Ta2O5 (space group Cmmm), +2% biaxial strain in the (100) plane / PET-OMAD-S (machine-learned potential) / volume 14.1 Å³/atom [experiment: unstrained Ta2O5 (Pmmm): volume = 12.73 Å³/atom (diffraction)]
BP (boron phosphide) (space group P-6m2) / rev-vdW-DF2 / volume 16.0 Å³/atom [experiment: BP (F-43m): volume = 11.77 Å³/atom (diffraction)]
InGaAlN3 (space group P3m1), -1.5% biaxial strain in the (11-20) plane / PET-OMat-S (machine-learned potential) / volume 10.2 Å³/atom
Sb2Ga2P3As (space group Pm) / DFT-PBE / volume 28.1 Å³/atom
BiScO3 (space group P4mm), at 2 GPa / r2SCAN+rVV10 / volume 13.9 Å³/atom [experiment: BiScO3 (C2) at ambient pressure: volume = 13.73 Å³/atom (diffraction)]
alpha-quartz silica / DFT-PBEsol / volume 12.9 Å³/atom [experiment: volume = 12.56 Å³/atom (diffraction)]
TiZr5N6 (space group Pmmm), biaxial ε∥ = -1%, (001) plane / DFT-PBEsol / volume 11.3 Å³/atom
WMo3S4Se4 (space group P3m1), -1.5% uniaxial strain along [11-20] / PBE+D3(BJ) / volume 18.3 Å³/atom
Ga4P3N (space group Amm2) / GFN1-xTB (tight binding) / volume 20.3 Å³/atom
GdGa2AlO6 (space group R3) / MACE-MPA-0 (machine-learned potential) / volume 10.7 Å³/atom
delta-gallium selenide (space group P63mc) / MACE-MPA-0+D3(BJ) (machine-learned potential) / volume 24.7 Å³/atom [experiment: volume = 24.41 Å³/atom (diffraction)]
In2AlN3 (space group Cmc21), +0.75% biaxial strain in the (100) plane / PBEsol+D3 / volume 13.7 Å³/atom